Calculated properties

ZnAg2MgBa (Imm2) by HISS -> density of states N(E) averaged over approximately EF ± 0.2 eV 0.411 states/eV per atom
ordered Si0.5Sn0.5 (Fmmm) by TM -> calculated band gap 0.00 eV
MnLiO2 (P2/c) by PBEsol -> average volume per atom 9.0 A^3/atom [measured: MnLiO2 (Pmmn): volume = 9.23 Å³/atom (diffraction)]
In2YCsBr6 (R3) by WC -> conduction-band effective mass 1.92 m0
TiPdZnIn (F-43m) by PET-OMat-S (machine-learned potential) -> Voigt–Reuss–Hill shear modulus 24.32 GPa, aggregate Young's modulus Y (VRH) 68.12 GPa, elastic stiffness constant C11 120.9 GPa, elastic stiffness constant C12 110.4 GPa, elastic stiffness constant C44 58.31 GPa, Hill-averaged Poisson ratio 0.400
ordered Mg0.25Zn0.75O (P-43m), -1.5% uniaxial strain along [001] by MN15 -> calculated band gap 4.76 eV [measured: Mg0.25Zn0.75O (alloy, wurtzite, P63mc): band gap = 3.8 eV (film, 300 K, optical absorption)]
GaTe (Cm) by HSE06+D3(BJ) -> calculated band gap 0.72 eV [measured: GaTe (C2/m): band gap = 1.8 eV (0 K)]
Ti3Te (Pm-3n) by PBEsol -> Hill-averaged Poisson ratio 0.407
Ga2AuAgZr8 (P422) by r²SCAN (remark: doubtful: the k-mesh, or the interpolation on it, may be too coarse) -> cell parameter a 6.835 Å, c 5.342 Å, mean interatomic distance between silver and its 2 nearest neighbouring atoms 2.671 Å, mean interatomic distance between gold and its 2 nearest neighbouring atoms 2.671 Å
AuNaGeSe2 (P2/c) by r²SCAN -> average volume per atom 25.7 A^3/atom
BiPbCaBa (Pmmm) by r²SCAN -> density of states N(E) averaged over approximately EF ± 0.2 eV 0.487 states/eV per atom, mean Fermi velocity ⟨vF⟩ 7.869 10⁵ m/s
Bi2LaO4Br (P4/mmm), -1.6% uniaxial strain along [100] by PBEsol -> average volume per atom 18.0 A^3/atom
LiC2O2 (C2/m) by PBEsol+D3(BJ) -> average volume per atom 10.7 A^3/atom
SrZn2F6 (C2/m) by LDA -> conduction-band effective mass 0.53 m0
CuTi3N (P63/mmc), on the lattice of Ti3AuN by SCAN+rVV10 -> density of states N(E) averaged over approximately EF ± 0.2 eV 0.736 states/eV per atom
HfK2Cl2I4 (C2/m), +1.2% uniaxial strain along [001] by PBEsol -> elastic strain energy 0.313 meV atom⁻¹, σ (uniaxial, tension positive) 0.228 GPa
AgTaO3 (R-3c) by r²SCAN (remark: without LO-TO splitting) -> maximum zone-center phonon frequency (no LO-TO splitting) 927 cm⁻¹
PbSrBa2Se4 (P2/m), +1.5% biaxial strain in the (001) plane by r²SCAN -> average volume per atom 33.9 A^3/atom
WSrO4 (P2/c) by PBEsol -> average volume per atom 13.8 A^3/atom
Ga2PdCaSi (Imm2) by PBEsol -> electron-phonon resistivity at 300 K 16.8 uOhm cm
In2CuAsSe2 (I-4m2), +3% biaxial strain in the (001) plane by PBEsol+SOC (remark: without LO-TO splitting) -> maximum zone-center phonon frequency (no LO-TO splitting) 214 cm⁻¹
Cu4AuZr (F-43m), +1.6% biaxial strain in the (111) plane, other dimensions held by PBEsol -> density of states N(E) averaged over approximately EF ± 0.2 eV 0.561 states/eV per atom, elastic strain energy 8.299 meV atom⁻¹, average in-plane stress (tensile positive) 5.811 GPa
CoMnTe (F-43m) by HSE06 -> formation energy per atom -0.11 eV per atom
Fe2LiIO6 (R3) by SevenNet-0 (machine-learned potential) (remark: without LO-TO splitting) -> maximum zone-center phonon frequency (no LO-TO splitting) 617 cm⁻¹